Calculated properties

When a neutral yttrium vacancy defect (Vac_{Y}) in Y2PdGe2 (P4/mbm, #127) (vs. pure elements, 30 atoms/cell) is calculated with SevenNet-0 (machine-learned potential), the E_f is 2.85 eV.
When Hf3Au2CuAl3 (P-62m, #189) is calculated with PET-MAD-S 1.6 (machine-learned potential) (remark: without LO-TO splitting), the highest optical phonon frequency at Γ is 327 cm^-1.
When a neutral selenium vacancy defect (Vac_{Se}) (site 3 of 5) in Ga4Al4Te3Se5 (P3m1, #156) (calculated in a cell of 48 atoms) is calculated with HSE06+D3(BJ), the calculated largest E_g near the Fermi energy is 0.826 eV and the calculated HOMO-LUMO gap is 0.826 eV.
We ran HSE06 hybrid DFT on a sheet of GeS (germanium(II) sulfide) (P63mc, #186) (3L) (remark: doubtful) and found that its ionization energy is 6.63 eV. Experimentally, GeS (orthorhombic layered, Pnma) has an ionisation energy of 5.74 eV (XPS).
When the (001) surface of Ni2Al5 (C2/c) (9.9 Å film) is calculated with HSE03, the N(E) within ~0.2 eV of E_F is 0.316 states/eV per atom.
When VRu2Zn (P4/mmm) is calculated with vdW-DF3-opt2, the N(E) within ~0.4 eV of E_F is 0.713 states/eV per atom.
We ran DFT (PBEsol) on a (001) film of CaNiIn2 (about 8 Å thick, with Sn for the outermost In) and found that its work function is 4.19 eV.
We ran DFT (PBEsol) on the (101) surface of Ni2TlSe2 (I4/mmm, #139) (3.7 Å thick layer) and found that its N(E) within ~0.2 eV of E_F is 0.782 states/eV per atom.
When the (001) surface of LiUN2 (I41/amd) (11.0 Å film) is calculated with HSE06 hybrid DFT, the ionization energy is 3.10 eV.
We ran r2SCAN meta-GGA on SrRu2Ge2 (I4/mmm, #139) and found that its a-axis lattice constant is 4.322 Å, its unit-cell parameter c is 10.33 Å, its mass per unit volume is 7.489 g/cm³, its average nearest-neighbor distance ⟨d_NN⟩ is 2.618 Å and its separation of the closest pair of atoms is 2.431 Å.
When sodium incorporated on the strontium sublattice (Na_{Sr}) in Sr2Al3Sn (R-3m, #166) (1/8 substitution) is calculated with r2SCAN meta-GGA, the N(E) within ~0.4 eV of E_F is 0.393 states/eV per atom.
We ran HLE17 on ZnCd5Se3Te2S (Pm, #6) and found that its hole eff. mass (directional harmonic avg.) is 0.363 mₑ.